SrSnHgO2Br2 in Cm, in the SrSnHgO2Cl2 lattice
functional: r2SCAN
remark: without LO-TO splitting
highest phonon wavenumber at q = 0 (without LO–TO splitting): 549 cm⁻¹

NaRhSSe in R3m
functional: MS2
remark: doubtful: it includes the strain energy of another functional's geometry
ΔHf: -0.81 eV per atom

CsMg4As3 in P4/mmm
functional: MS0
CBM effective mass: 0.37 m0

copper in Fm-3m
functional: optB86b-vdW
mean atomic volume: 11.7 Å^3/atom
measured: volume 11.50 Å³/atom (diffraction)

Mg2CdHgSe4 in I-42m
functional: r2SCAN
ΔHf: -0.98 eV per atom

Sc3InAl2N6 in P-3m1
functional: PBEsol
remark: without LO-TO splitting
highest phonon wavenumber at q = 0 (without LO–TO splitting): 712 cm⁻¹

VRh2Sn in I4/mmm
functional: PBEsol
mean atomic volume: 14.8 Å^3/atom
measured: volume 15.04 Å³/atom (diffraction)

ScTlSSe in P-6m2
functional: SevenNet-l3i5 (machine-learned potential)
bulk modulus: 43 GPa

Al6N2P2SbAs in P1
functional: MACE-MPA-0 (machine-learned potential)
bulk modulus: 90 GPa

Cd2Zn2SeTe3 in Cm
functional: SOGGA
CBM effective mass: 0.06 m0

In4GaAlAs6 in P3m1
functional: SCAN+rVV10
mean atomic volume: 26.2 Å^3/atom

MgCaTe2 in P4/mmm
functional: PET-OMAD-S (machine-learned potential)
remark: without LO-TO splitting
highest phonon wavenumber at q = 0 (without LO–TO splitting): 205 cm⁻¹